Within r2SCAN, a neutral O interstitial in Y3Ir2Ga9 (C2/m) (28-atom cell, from the pure elements) is found to have an energy of formation of -2.38 eV.
A slab cut parallel to the (110) plane of Zr3NbPd2 (film thickness ~10 Å, {110}-oriented with respect to the parent cubic axes, Cu in place of the outermost Pd) was studied in r2SCAN, where its WF equals 3.91 eV.
Within rev-vdW-DF2, CaMgP2Te3Se3 (P1, triclinic) is found to have a mean atomic volume of 28.4 Å3/atom.
Pb4SnTe5 (I4/mmm) was studied in r2SCAN, where its mean atomic volume equals 34.4 Å3/atom.
Within rev-vdW-DF2, a 2D sheet of Pt4S3Se5 (remark: doubtful) is found to have an ionisation energy of 5.71 eV.
Within HSE12, the (11-20) face of Hf3N4 (R-3m, rhombohedral) (6.8-Å-thick slab) is found to have an electron affinity χ of 1.92 eV.
Within r2SCAN, a neutral Sc-on-Mo antisite defect in CaSc2MoO6 (R3, rhombohedral) (simulation box of 40 atoms) is found to have an average nearest-neighbor outward relaxation at the defect site of 0.067 Å and a maximum host-atom displacement of 0.107 Å.
Within PBEsol, the (11-20) face of CsNaCd2Sb2 (P-3m1, trigonal) (12.1-Å-thick slab) is found to have a surface energy per unit area of 0.32 J m-2.
The (001) face of Mg3PdAu (Cmcm, orthorhombic) (9.4-Å-thick slab) was studied in HSE06, where its computed bandgap equals 0.00 eV.
The (100) face of Sr2MgSb2 (Cmc21, orthorhombic) (4.7-Å-thick slab) was studied in PBEsol, where its surface energy per unit area equals 0.72 J m-2.
Within PBEsol, Ni substituting for Co in CrMn2Co (Fm-3m, cubic) (sublattice concentration 1/8) (remark: doubtful) is found to have a mean density of states in a window of roughly ±0.4 eV centred on E_F of 0.661 states/eV per atom, a spin polarisation in the vicinity of the Fermi level of 13.77 %, a total magnetic moment per cell of 38.09 μB and a maximum local spin moment of 2.351 μB.
Within PBEsol, Mn substituting for Co (site 1 of 3) in Ir3Co4Ag (P2/m) (1 in 16) is found to have a mean density of states in a window of roughly ±0.4 eV centred on E_F of 1.253 states/eV per atom, a spin polarisation in the vicinity of the Fermi level of -25.34 %, a total magnetic moment per cell of 31.57 μB and a maximum local spin moment of 3.114 μB.
Within HSE06, Bi substituting for In in InTe (Fm-3m) (1 in 16) is found to have a mean density of states in a window of roughly ±0.4 eV centred on E_F of 0.405 states/eV per atom.
A 2D sheet of Ga2SeS was studied in vdW-DF2, where its ionisation energy equals 6.30 eV.
PdRhNi2AsP (P4mm, tetragonal) was studied in PBEsol+DMFT, where its largest long-lived d-shell local moment in the paramagnetic state equals 0.043 μB, its largest instantaneous d-shell moment m_inst equals 1.192 μB and its quasiparticle mass enhancement equals 1.164.
Within r2SCAN, B1 YN is found to have a mean atomic volume of 14.7 Å3/atom. When YN (Fm-3m) is measured, the volume is 14.65 Å³/atom (diffraction).
Within SG4, Au substituting for Rh in Y2Ir3Rh (R-3m, rhombohedral) (sublattice concentration 1/4) is found to have a mean density of states in a window of roughly ±0.4 eV centred on E_F of 0.727 states/eV per atom.
NbMo2Ir (Ama2, orthorhombic) was studied in BLYP, where its mean density of states in a window of roughly ±0.4 eV centred on E_F equals 1.060 states/eV per atom.
The (001) surface of InAlTe3 (P21/c) (11.1 Å film) was studied in r2SCAN, where its surface energy per unit area equals 0.33 J m-2.
A neutral In vacancy (next to 9 Ag and 3 In) in Ag5In4 (P-1) (36-atom cell) was studied in PBEsol, where its mean density of states in a window of roughly ±0.4 eV centred on E_F equals 0.330 states/eV per atom.
Sn5Ge5Si6 (Cm) was studied in PET-OMat-S (machine-learned potential), where its Hill shear modulus equals 34.09 GPa, its VRH Young's modulus equals 84.44 GPa, its VRH Poisson's ratio equals 0.238 and its empirically predicted hardness H_V equals 5.148 GPa.
The (11-20) face of SrNiSi2 (R3m, rhombohedral) (5.8-Å-thick slab) was studied in r2SCAN, where its ⟨d_NN⟩ equals 2.484 Å, its slab thickness between the outermost nuclei equals 4.569 Å and its shortest interatomic contact equals 2.269 Å.
Ba2SnTiO6 (Fm-3m, cubic) was studied in PBEsol (remark: doubtful), where its harmonic mean of the directional hole effective masses equals 1.098 m₀.
LiBa2ReN4 (P21/m, monoclinic) was studied in CAM-B3LYP, where its computed largest eigenvalue gap in the neighborhood of the Fermi level equals 5.731 eV and its computed energy gap between occupied and unoccupied states equals 5.731 eV.